First-principles data

ordered Hf0.75Ti0.25O2 (space group #121) (+1.2% [110] uniaxial strain) was studied in PET-MAD-S 1.6 (machine-learned potential), where its average volume per atom equals 10.9 Å^3/atom.
Within r2SCAN+rVV10, RuSi2 (space group #225) is found to have an average DOS within approximately ±0.2 eV of the Fermi level of 0.683 states/eV per atom and an avg. Fermi velocity v_F of 6.166 10⁵ m/s.
ordered HfSi0.75Ge0.25 (space group #10) was studied in PET-OMat-S (machine-learned potential), where its lowest optical phonon frequency at Γ (imaginary shown as negative) equals -77.09 1/cm.
Experimentally, Sc2O3 (Ia-3) has a band gap of 6.3 eV. Sc2O3 (space group #164) was studied in PBE+SOC, where its theoretical direct band gap equals 3.925 eV.
Ge2Sc2Te5 (space group P-3m1) was studied in rev-vdW-DF2, where its theoretical direct band gap equals 0.761 eV.
K2GeF6 (space group #164) (-1% [0001] uniaxial strain) was studied in PBEsol, where its static ε_r equals 7.3.
Mg3S2Se (space group #156) was studied in r2SCAN, where its average volume per atom equals 23.8 Å^3/atom.
Within HSE06@PBE, SrLa2P2Cl2 (space group Cc) (-0.5% biaxial strain in the (001) plane) is found to have a theoretical band gap of 1.88 eV.